With TASK, we obtain for KMn3O6 in #12 a calculated band gap of 0.00 eV.
With HSE06, we obtain for UPt2Sn in P63/mmc (+2.4% biaxial strain in the (0001) plane, other dimensions held) (remark: doubtful) an energy relative to the unstrained cell of -11.95 meV/atom and a mean in-plane stress, positive in tension of 4.543 GPa.
Calculations on Ga2SeTe2 in #44 with r²SCAN (remark: doubtful) yield a hole mass (harmonic mean over directions) of 0.419 m_e.
Calculations on monoclinic lanthanum orthotantalate with WC (remark: doubtful: it includes the strain energy of another functional's geometry) yield an energy relative to the Pbca structure of -18.74 meV/atom.
With PBE0, we obtain for Sr2CoH5 in #107 (in the unit cell of Sr2IrH5) a calculated band gap of 1.62 eV.
Calculations on SrLa2Se2F4 in I4/mmm with GGA-PBEsol (remark: doubtful) yield a static dielectric constant of 14.5.
Calculations on ScTaN2O in #99 (at p = 10 GPa) with MACE-MPA-0 (machine-learned potential) yield a bulk modulus of 81 GPa.
Calculations on LaPd5 in #216 (in the unit cell of LaCu5) with HSE06 yield a Poisson's ratio (Hill average) of 0.388, a longitudinal speed of sound in a polycrystal of 5.173 km/s, a transverse speed of sound in a polycrystal of 2.213 km/s and an elastic Debye temperature of 296.9 K.
With MACE-MPA-0 (machine-learned potential), we obtain for Ti3VAl2N2 in #187 a shear modulus (Hill average) of 111.8 GPa, a Young's modulus (Hill average) of 275.6 GPa, a highest zone-centre vibration of the computed cell of 541.3 cm⁻¹, an energy relative to the P3m1 order of 1.171 meV/atom, a Poisson's ratio (Hill average) of 0.233 and a longitudinal speed of sound in a polycrystal of 8.463 km/s.
Calculations on CrPdNi6 in P4/mmm with optPBE-vdW (remark: doubtful: it includes the strain energy of another functional's geometry) yield a formation energy of 0.03 eV per atom.
With GGA-PBEsol, we obtain for In6WO12 in R-3 (+1.5% biaxial strain in the (11-20) plane, other dimensions held) (remark: doubtful: two programs disagree under PBEsol) an energy relative to the unstrained cell of 5.761 meV/atom.
Calculations on Rh2Pt3 in #166 with r²SCAN yield a density of 17.83 g/cm³, a mean distance to the nearest neighbour of 2.702 Å, a lattice constant a of 2.747 Å, a lattice constant c of 33.84 Å and a mean distance from the Rh site to its 12 nearest neighbours of 2.719 Å.
Calculations on scheelite-type yttrium vanadate (biaxial ε∥ = +2.4%, (100) plane) with GGA-PBEsol (remark: doubtful) yield an electron effective mass of 2.85 electron masses.
With GFN1-xTB (tight binding), we obtain for B6As5Sb in #6 (biaxial ε∥ = -2%, (100) plane) a volume of 13.2 Å³ per atom.
With r2SCAN-L, we obtain for Ba2Ag4CuGe3 in #115 a reflectance at 589 nm of 55.13 %, a refractive index at 589 nm of 1.964, an extinction coefficient at 589 nm of 2.953, a refractive index at 193 nm of 1.125 and an extinction coefficient at 193 nm of 1.697.
With HSE06, we obtain for Hf4Ru5Zn in #123 (at p = 5 GPa) a calculated band gap of 0.00 eV.
With BEEF-vdW, we obtain for molybdenum diphosphide (MoP2) in #36 (at p = 12 GPa) a volume of 13.9 Å³ per atom.
With r2SCAN+SOC, we obtain for SrCaInN in Cmcm (remark: doubtful: it includes the strain energy of another functional's geometry) a formation energy of -0.77 eV per atom.
With r²SCAN, we obtain for spinel nickel orthogermanate (-1.5% uniaxial deformation along [110]) a largest spin moment on one atom of 1.658 μB, an energy relative to the unstrained cell of 1.792 meV/atom and a uniaxial stress, positive in tension of -3.638 GPa. Experiment gives unstrained Ni2GeO4 (cubic, Fd-3m) an ordered moment of 2.2 μB (for Ni, 4.2 K).
Calculations on SeTe in #12 (biaxial ε∥ = +1%, (001) plane) with r2SCAN+D3(BJ) yield a lattice constant a of 6.022 Å, a lattice constant b of 8.929 Å, a lattice constant c of 4.809 Å, a density of 5.616 g/cm³, a mean distance to the nearest neighbour of 2.585 Å and a shortest distance from Te to its first shell of neighbours of 2.840 Å.
With PET-OMAD-S+D3(BJ) (machine-learned potential), we obtain for tetragonal potassium niobium oxide (biaxial ε∥ = -1%, (110) plane) a volume of 12.4 Å³ per atom. When unstrained KNbO3 (P4mm) is measured, the volume is 12.98 Å³/atom (diffraction).
With HSE06, we obtain for Pb7SnS6Se2 in #10 a volume of 27.0 Å³ per atom.
Calculations on Li2SnP2 in P-3m1 with AM05 yield a density of states within about 0.2 eV of the Fermi level of 0.144 states/eV per atom.
Calculations on Cu3AgO4 in #3 with r²SCAN (remark: doubtful: the average over energy may be far from the value at the Fermi level itself, and can even change the other way) yield a density of states within about 0.4 eV of the Fermi level of 0.523 states/eV per atom.
Calculations on Pt2Fe5Pd3 in #10 (in the unit cell of Mn2Fe5Pd3) with HSE06 (remark: doubtful: the cell isn't fully relaxed) yield a magnetic moment of 1.84 μB per atom.
With TM, we obtain for Mn7Sn in #225 (remark: doubtful: it includes the strain energy of another functional's geometry) a formation energy of 0.38 eV per atom.
Calculations on In2TiF6 in P-3m1 with PET-MAD-S 1.6 (machine-learned potential) yield a lowest optical phonon at the zone centre (negative if imaginary) of 30.15 cm⁻¹.
Calculations on Li3In2 in #166 (biaxial ε∥ = +1%, (0001) plane) with PET-OMat-S (machine-learned potential) yield an energy relative to the unstrained cell of 1.061 meV/atom and a mean in-plane stress, positive in tension of 0.862 GPa.
With PET-OMat-S (machine-learned potential), we obtain for Co4P4Se3S in #146 a lowest optical phonon at the zone centre (negative if imaginary) of 151.0 cm⁻¹.
Calculations on Ca2NiPtO6 in #164 with LDA+U yield an electron effective mass of 1.07 electron masses.
With SCAN, we obtain for LaCo2B2 in #139 a density of states within about 0.2 eV of the Fermi level of 0.407 states/eV per atom.
With PBEsol+DMFT, we obtain for Rh3Co2 in #166 a calculated band gap of 0.00 eV.